compound & space group & case & lab value & functional & remark & result \\
\hline
bismuth tetroxide & C2/c & - & - & GGA-PBEsol & without LO-TO splitting & top zone-centre optical mode 633 1/cm \\
Ag-Cu compound AgCu & I4$_{1}$/amd & - & - & r²SCAN & - & formation energy 0.13 eV atom⁻¹ \\
LaNi$_{2}$P$_{2}$ (lanthanum nickel phosphide) & I4/mmm & at 5 GPa & LaNi2P2 (I4/mmm) at ambient pressure: a = 4.01, c = 9.604 Å (295 K, X-ray diffraction) & r²SCAN & - & cell length a 3.959 Å; lattice parameter c 9.472 Å; calculated density 7.118 g/cm3; mean distance to the closest neighbouring atom 2.434 Å; shortest center-to-vertex distance in the Ni coordination polyhedron 2.277 Å; longest Ni bond length in the first coordination shell 2.277 Å \\
perovskite potassium tantalum oxide & - & +3.6% shear strain between [001] and [110] & - & GGA-PBEsol & - & strain energy E$_{s}$ 5.106 meV per atom; tangential stress 3.592 GPa \\
Al$_{2}$GaBAs$_{4}$ & P3m1 & - & - & r²SCAN-L & - & average volume per atom 20.7 Å³/atom \\
Re$_{3}$S$_{5}$Se & P3m1 & - & - & r²SCAN+D3(BJ) & - & formation energy -0.37 eV atom⁻¹ \\
Zr2TiPdSi4 & Pm & - & - & LDA & - & N(E) within ~0.2 eV of E$_{F}$ 0.568 states/eV per atom \\
KMg$_{2}$Cd$_{2}$Sb$_{3}$ (potassium magnesium cadmium antimonide) & R-3m & - & - & PET-OMat-S (machine-learned potential) & - & elastic modulus C$_{44}$ 11.11 GPa; ν$_{H}$ 0.275; longitudinal acoustic velocity (polycrystalline average) 3.152 km/s; transverse elastic wave velocity in the polycrystal 1.756 km/s; θ$_{D}$ from elastic constants 184.1 K \\